| Compound | Space group | Method | Average volume per atom [A^3/atom] | observed |
|---|---|---|---|---|
| SnGaInPt3La3 | Pm | HSE06 | 23.1 | - |
| NbMo2Ir | Ama2 | r2SCAN | 15.9 | - |
| Ga5In3As7Sb | Pm | PBEsol | 25.6 | - |
| VFe4S4 | I4/m | MACE-MPA-0 (machine-learned potential) | 13.6 | - |
| Mo2CaBaO8 | I-4 | HSE06 | 15.0 | - |
| AlMgSbTe | Cm | r2SCAN | 31.4 | - |
| Pb2MgI6 | C2/m | rVV10 | 40.5 | - |
| Mo2S3 | P2_1/m | SevenNet-l3i5 (machine-learned potential) | 16.8 | volume = 16.48 Å³/atom (diffraction) |
| BiLiS | P2_1/m | PBEsol | 24.1 | - |
| Bi2O2Se | C2/c | LDA | 19.1 | Bi2O2Se (I4/mmm): volume = 18.49 Å³/atom (diffraction) |
| cubic ZrBaO3 | - | r2SCAN | 14.9 | volume = 14.73 Å³/atom (diffraction) |
| Zr5Hf3C4S2O2 | Pm | PBEsol | 13.5 | - |
| GaIn2La3 | P-3m1 | r2SCAN | 29.6 | - |
| HfO | P-62m | PBEsol | 12.2 | - |
| SnPbGe3Si | Cm | SevenNet-l3i5 (machine-learned potential) | 27.9 | - |
| TiNbCo16 | C2/m | PBEsol | 10.9 | - |
| Si3Ge5 | Amm2 | LDA | 22.7 | - |
| Al3Ga2P3Sb2 | Imm2 | r2SCAN | 23.6 | - |
| AlScGa3InN6 | R3 | PBEsol | 12.3 | - |
| BiRu3Ti2As | Cm | r2SCAN | 16.5 | - |
| Sn2Ir2Ti2LiNa | P-4m2 | PBEsol | 15.8 | - |
| BaSiGe | P2_13 | PBEsol | 26.1 | - |
| PtMg2 | I4/mcm | r2SCAN+SOC | 18.7 | - |
| UNCl | P4/nmm | PBEsol | 16.9 | volume = 17.97 Å³/atom (diffraction) |
| TiPdAu2 | Pmmn | r2SCAN | 16.2 | - |
| CrZrHf2N4 | Pmmm | r2SCAN+rVV10 | 11.1 | - |
| Fe3CoPtNi5 | Pm | EAM (force field) | 11.3 | - |
| Pb2NaRbAs2 | P3m1 | r2SCAN | 32.0 | - |
| Ag2Sr2AsSb | Amm2 | PBEsol | 25.9 | - |
| Ti2NbHfC4 | P-1 | MACE-MPA-0 (machine-learned potential) | 11.1 | - |
| Ga6Ca2SiGe | Amm2 | PBEsol | 20.2 | - |
| MoVN2 | P-6m2 | PET-OMAD-S (machine-learned potential) | 9.1 | - |